First-principles data

With hybrid DFT (HSE06), we obtain for a Sb dopant on a Mo site (site 1 of 3) in Mo<sub>3</sub>WSSe<sub>7</sub> [Pm] (substituted fraction x = 1/12) (remark: doubtful: the moment doesn't fit the electron count, so bands are partly filled on this k-mesh) a calculated widest gap in the density of states around E<sub>F</sub> of 0.295 eV, a calculated highest occupied to lowest unoccupied eigenvalue gap of 0.000 eV, a net μ<sub>spin</sub> per cell of 0.502 Bohr magnetons and a maximum atom-resolved spin moment of 0.211 Bohr magnetons.
With HSE06+D3(BJ), we obtain for the neutral H self-interstitial in phosphonium bromide [P4/nmm] (supercell of 48 atoms) a calculated widest gap in the density of states around E<sub>F</sub> of 2.623 eV, a calculated highest occupied to lowest unoccupied eigenvalue gap of 2.623 eV and a net μ<sub>spin</sub> per cell of 1 Bohr magnetons.
Calculations on WSnCu<sub>6</sub>Se<sub>8</sub> [F-43m] with DFT (r2SCAN) yield a calculated widest gap in the density of states around E<sub>F</sub> of 0.376 eV and a calculated highest occupied to lowest unoccupied eigenvalue gap of 0.376 eV.
Calculations on FrTl3I4 [Cmmm, No. 65] with HISS yield a calculated widest gap in the density of states around E<sub>F</sub> of 3.397 eV and a calculated highest occupied to lowest unoccupied eigenvalue gap of 3.397 eV.
Calculations on a B dopant on a Ge site in rutile germanium oxide (6.25% B doping) with r2SCAN0 (remark: doubtful) yield a calculated widest gap in the density of states around E<sub>F</sub> of 3.143 eV. Experiment gives undoped GeO2 (rutile, P42/mnm) a band gap of 4.68 eV.
Calculations on the neutral Hg vacancy in mercury(II) molybdate [C2/c] (supercell of 24 atoms) with DD-RSH-CAM (remark: doubtful: the moment doesn't fit the electron count, so bands are partly filled on this k-mesh) yield a calculated widest gap in the density of states around E<sub>F</sub> of 2.965 eV, a calculated highest occupied to lowest unoccupied eigenvalue gap of 0.000 eV, a net μ<sub>spin</sub> per cell of 1.25 Bohr magnetons and a maximum atom-resolved spin moment of 0.557 Bohr magnetons.
With B1WC, we obtain for a Se dopant on a Si site in Si<sub>2</sub>CN<sub>4</sub> [Pc] (substituted fraction x = 1/8) a calculated widest gap in the density of states around E<sub>F</sub> of 3.929 eV and a calculated highest occupied to lowest unoccupied eigenvalue gap of 3.929 eV.
With LC-ωPBE, we obtain for AlKRbF<sub>5</sub> [Pmmm] a calculated widest gap in the density of states around E<sub>F</sub> of 13.97 eV and a calculated highest occupied to lowest unoccupied eigenvalue gap of 13.97 eV.
Calculations on BaCaGeS4 [P2_1/m, No. 11] with GW (G0W0 from r2SCAN) yield a calculated widest gap in the density of states around E<sub>F</sub> of 4.144 eV and a calculated highest occupied to lowest unoccupied eigenvalue gap of 4.144 eV.
Calculations on a B dopant on a Ga site (site 2 of 2) in ordered Ga<sub>0.8</sub>Al<sub>0.2</sub>N [Imm2] (12.5% B doping) with HISS yield a calculated widest gap in the density of states around E<sub>F</sub> of 4.764 eV and a calculated highest occupied to lowest unoccupied eigenvalue gap of 4.764 eV. Experiment gives Ga0.8Al0.2N (alloy, wurtzite, P63mc) a band gap of 3.88 eV (film, 295 K, optical transmission).
Calculations on Re substituting for Si in chalcopyrite MgSiP2 [I-42d] (1 in 8) with evGW0@r2SCAN (remark: doubtful) yield a calculated widest gap in the density of states around E<sub>F</sub> of 0.761 eV. Experiment gives undoped MgSiP2 (I-42d) a band gap of 2.2 eV.
Calculations on a Bi dopant on a P site in GaBP<sub>2</sub> [P-4m2] (substituted fraction x = 1/16) with DFT (r2SCAN) yield a calculated widest gap in the density of states around E<sub>F</sub> of 0.367 eV and a calculated highest occupied to lowest unoccupied eigenvalue gap of 0.367 eV.
Calculations on PdLa<sub>2</sub>BaO<sub>5</sub> [P4/mbm] with DD-PBE0 yield a calculated widest gap in the density of states around E<sub>F</sub> of 4.482 eV and a calculated highest occupied to lowest unoccupied eigenvalue gap of 4.482 eV.
Calculations on K2PdSe2 [C2/m] with WC yield a calculated widest gap in the density of states around E<sub>F</sub> of 0.696 eV and a calculated highest occupied to lowest unoccupied eigenvalue gap of 0.696 eV.
With DFT-PBEsol, we obtain for HfNiGe [F-43m] a calculated widest gap in the density of states around E<sub>F</sub> of 0.608 eV and a calculated highest occupied to lowest unoccupied eigenvalue gap of 0.608 eV.
With hybrid DFT (HSE06), we obtain for a Ga dopant on a Hg site (next to 2 Se and 2 Te) in Hg<sub>4</sub>Cd<sub>2</sub>Se<sub>3</sub>Te<sub>3</sub> [Cm] (substituted fraction x = 1/12) a calculated widest gap in the density of states around E<sub>F</sub> of 0.230 eV and a calculated highest occupied to lowest unoccupied eigenvalue gap of 0.000 eV.